Computed values

Task: estimate the PBEsol result for CuAu-ordered GaAs<sub>0.5</sub>Sb<sub>0.5</sub> [P-4m2].
Answer: formation energy -0.19 eV per atom

Q: What does SevenNet-l3i5 (machine-learned potential) give for MnAl3N [P4/mmm] (remark: doubtful: it relaxed to a cell whose proportions differ from the given one's by over 8%)?
A: The shear modulus (Hill average) is 12.80 GPa, the Young's modulus (Hill average) is 36.33 GPa, the elastic constant C11 is 165.3 GPa, the elastic constant C12 is 69.58 GPa, the elastic constant C13 is 57.89 GPa and the elastic constant C33 is 66.77 GPa.

Q: What does GW (G0W0@PBE) give for rock-salt NaCl [Fm-3m] (-1.5% [111] uniaxial strain)?
A: The calculated smallest direct gap is 8.086 eV.
Experimentally, unstrained NaCl (NaCl structure, Fm-3m) has a band gap of 8.6 eV.

Task: estimate the RPBE result for ordered Sn<sub>0.25</sub>Si<sub>0.25</sub>Ge<sub>0.5</sub> [P-4m2] (-1% equibiaxial strain in (001)).
Answer: energy relative to the unstrained cell 1.700 meV/atom and mean in-plane stress, positive in tension -1.045 GPa

Q: What does PBEsol give for FeMg<sub>14</sub>LiO<sub>16</sub> [P4/mmm]?
A: The largest spin moment on one atom is 3.962 μB.

Q: What does LDA give for CdCaF<sub>4</sub> [P4/mmm] (+1.6% equibiaxial strain in (100))?
A: The volume is 13.0 Å³ per atom.

Task: estimate the r2SCAN result for CdZnS2 [P-4m2] (at 4.5 GPa).
Answer: static dielectric constant 8.3

Q: What does TPSS give for IrGe [Pnma]?
A: The volume is 15.7 Å³ per atom.
When it is measured, the volume is 15.37 Å³/atom (diffraction).

Q: What does PBEsol give for NaCl-type strontium monosulfide?
A: The density is 3.724 g/cm³, the mean distance to the nearest neighbour is 2.988 Å, the lattice constant a is 5.977 Å and the mean distance from the Sr site to its 6 nearest neighbours is 2.988 Å.
Measurements on SrS (Fm-3m) find a density of 3.643 g/cm³ and a = 6.02 Å (cubic).

Q: What does PBEsol give for RuCo [P3m1]?
A: The volume is 11.9 Å³ per atom.

Task: estimate the PET-OMat-S (machine-learned potential) result for Al<sub>5</sub>ZnCu<sub>3</sub>Mn<sub>3</sub> [P4mm].
Answer: formation energy -0.23 eV per atom

Q: What does PBE+D3 give for ZnHgMgTe<sub>3</sub> [P3m1]?
A: The calculated smallest direct gap is 0.654 eV.

Task: estimate the PBEsol result for diphosphorus pentaselenide [Fdd2].
Answer: volume 28.2 Å³ per atom
In the lab, P2Se5 (P21/c) shows a volume of 26.97 Å³/atom (295 K, diffraction).

Task: estimate the LAK result for Rb<sub>2</sub>Ge<sub>2</sub>Br<sub>3</sub>I<sub>3</sub> [Cm].
Answer: hole mass (harmonic mean over directions) 0.042 m_e

Q: What does PBE give for wurtzite aluminium nitride [P6<sub>3</sub>mc] (remark: doubtful: it includes the strain energy of another functional's geometry)?
A: The energy relative to the rocksalt structure is -169.9 meV/atom.

Q: What does PBEsol give for AlZr<sub>3</sub>HfInN<sub>2</sub> [P3m1]?
A: The density is 7.875 g/cm³, the mean distance to the nearest neighbour is 2.434 Å, the lattice constant a is 3.229 Å, the lattice constant c is 14.53 Å and the mean distance from the In site to its 12 nearest neighbours is 3.163 Å.

Task: estimate the GW (G0W0@PBEsol) result for CdCa<sub>3</sub>O<sub>4</sub> [Cmmm] (-1% [100] uniaxial strain).
Answer: calculated smallest direct gap 4.467 eV

Q: What does HSE06 give for lithium borofluoride [Cmcm]?
A: The calculated smallest direct gap is 10.96 eV.

Task: estimate the PBEsol result for Co<sub>3</sub>FeS<sub>8</sub> [R-3].
Answer: volume 13.0 Å³ per atom

Task: estimate the PBE result for TiZr<sub>2</sub>C<sub>3</sub> [P-3m1].
Answer: volume 12.1 Å³ per atom

Task: estimate the PBEsol result for Cd<sub>5</sub>MgSe<sub>6</sub> [P3m1].
Answer: calculated band gap 0.74 eV

Task: estimate the PBE result for alpha-GeTe [R3m] (-0.8% biaxial strain in the (10-10) plane).
Answer: calculated smallest direct gap 0.507 eV

Task: estimate the PBEsol result for ordered In<sub>0.375</sub>Sc<sub>0.625</sub>N [P3m1] (constrained to the In<sub>3</sub>Ga<sub>5</sub>N<sub>8</sub> lattice).
Answer: hole mass (harmonic mean over directions) 0.560 m_e

Task: estimate the r2SCAN result for Fe<sub>2</sub>SrP<sub>4</sub>O<sub>14</sub> [P-1] (magnetic ordering: ferromagnetic).
Answer: magnetic moment 0.48 μB per atom